Computed values

A (100)-oriented surface of Fe3Co [Pmma] (7.9 Å thick film) was studied in LDA, where its net spin moment equals 2.36 μ_B/atom.
A neutral missing carbon atom (site 1 of 3) in Ti8C5 [R-3m] (supercell size: 26 atoms) was studied in PBEsol, where its N(E) within ~0.4 eV of E_F equals 0.617 states/eV per atom.
Nb substituting for P in LiPF6 [R-3] (1 in 4) was studied in PET-MAD-S 1.6 (machine-learned potential), where its energy of substitution equals -3.15 eV.
Within PBEsol, a (010)-oriented surface of lautite (CuAsS) [Pnma] (5.6 Å thick film) is found to have an E_vac − E_VBM of 4.96 eV.
Within PBEsol, a (010)-oriented surface of ordered Sc0.75Al0.25N [C2/m] (4.6 Å thick film) is found to have an E_vac − E_VBM of 3.63 eV.
A (001)-oriented surface of NaCl-type strontium telluride (13.4 Å thick film) was studied in r2SCAN, where its calculated lowest direct band-gap energy E_dir equals 2.312 eV. Experiment gives bulk SrTe (Fm-3m) a smallest direct gap of 3.6 eV (optical spectroscopy).
Within PET-OMat-S (machine-learned potential), a neutral missing germanium atom (site 1 of 7) in ordered Ge0.7Si0.3 [R3m] (Ge-rich environment, 40 atoms per supercell) is found to have an E_form of 2.61 eV.
Within PBE, Cd2ZnHgSe4 [Pc] is found to have an avg. distance from Hg to its 4 NNs of 2.694 angstrom and an avg. distance from Zn to its 4 NNs of 2.514 angstrom.
Within PBE+U, BaSrTiSnO6 [I-4] (remark: doubtful: the cell and its end members may not have kept one structure) is found to have a mixing enthalpy with respect to I4/m Sr2TiSnO6 and I4/m Ba2TiSnO6 of 10.55 meV per atom.
A (110)-oriented surface of MgZrRuIn [P4mm] (6.9 Å thick film) was studied in optB88-vdW, where its workfunction equals 3.93 eV.
A (11-20)-oriented surface of α-lithium gallate (8.7 Å thick film) was studied in PBE, where its electron affinity equals 3.16 eV.
Within PBE, a neutral oxygen interstitial defect in Pd3Li3Al2 [Pmm2] (supercell size: 32 atoms) is found to have a N(E) within ~0.4 eV of E_F of 0.363 states/eV per atom.
Within PBEsol, a slab cut parallel to the (110) plane of indium arsenide (~13 Å thick, outermost As replaced by Sb) is found to have an electron affinity of 4.19 eV.
Within PBEsol, a neutral missing copper atom in ThCu2Si2 [I4/mmm] (25-atom cell, chemical potentials of the pure elements) is found to have an E_form of 1.09 eV.
A (010)-oriented surface of PtPdSi2 [Pmc2_1] (18.2 Å thick film) was studied in PBEsol (remark: doubtful: it includes the strain energy of another functional's geometry), where its surface energy σ equals 2.28 J/m^2.
Within PBE, a slab cut parallel to the (001) plane of ordered Hf0.5Zr0.5Si (thickness ≈ 12 Å, indices referred to the ordered cell) is found to have a workfunction of 3.17 eV.
Hg6ZnSeTe6 [R3m] was studied in PBE, where its length of lattice vector a equals 4.624 angstrom and its c-axis lattice parameter equals 79.24 angstrom.
A (110)-oriented surface of B2 ScAg (4.9 Å thick film) was studied in PW91, where its workfunction equals 3.12 eV.
Within LDA, a (11-20)-oriented surface of L1₁-ordered PtCu (5.5 Å thick film) is found to have a workfunction of 5.37 eV.
Within PBEsol, the (110) surface of NaBi [P4/mmm] (12.0 Å film) is found to have a surface energy σ of 0.39 J/m^2.
Se substituting for P in In3NPAs [P3m1] (1 in 4) was studied in AM05 (remark: doubtful: it includes the strain energy of another functional's geometry), where its energy of substitution equals -0.56 eV.
Within PBEsol, a (11-20)-oriented surface of Al2NP [P3m1] (6.9 Å thick film) is found to have an average nearest-neighbor distance of 1.969 angstrom, an extent of the slab's atomic coordinates along the surface normal of 6.375 angstrom and a minimum nearest-neighbour distance of 1.815 angstrom.
Within r2SCAN, a (10-10) film of Ru (about 12 Å thick, with Fe for the outermost Ru) is found to have a workfunction of 4.77 eV.
Within PBE, a slab cut parallel to the (10-10) plane of MgIn5 (~10 Å slab cut parallel to the {11-20} planes of the hexagonal parent structure) is found to have a workfunction of 3.94 eV.
Within LDA, a slab cut parallel to the (11-20) plane of molybdenum monocarbide (~7 Å thick, outermost C replaced by Ge) is found to have a workfunction of 4.91 eV.
Zinc incorporated on the aluminum sublattice (site 2 of 2) in In4Al2N5P [Cm] (1-in-4 replacement) was studied in PET-OMAD-S (machine-learned potential), where its energy of substitution equals 2.23 eV.
Within r2SCAN, scandium monotelluride [P6_3/mmc] is found to have a N(E) within ~0.4 eV of E_F of 0.618 states/eV per atom.
Within PBEsol, the (11-20) surface of Ga3PAs2 [P3m1] (9.9 Å film) is found to have a calculated bandgap energy of 0.72 eV.
Within PBEsol, Mg substituting for Al in CuPt-ordered GaAlAs2 [R3m] (1 in 7) is found to have a length of lattice vector a of 4.015 angstrom, a c-axis lattice parameter of 19.82 angstrom, an average of the 4 shortest interatomic distances from the doping site of 2.555 angstrom and a change in average atomic volume of 1.035 %.
Within MACE-MPA-0 (machine-learned potential), a (100)-oriented surface of Al3As2Sb [Imm2] (8.3 Å thick film) is found to have a surface energy σ of 0.57 J/m^2.
The (110) surface of InGaN2 [I-42d] (6.8 Å film) was studied in r2SCAN, where its E_vac − E_VBM equals 5.59 eV.
Within HSE06, a (110)-oriented surface of zircon-type yttrium orthovanadate (5.0 Å thick film) is found to have a calculated lowest direct band-gap energy E_dir of 4.696 eV. In the lab, bulk YVO4 (I41/amd) shows a band gap of 3.5 eV.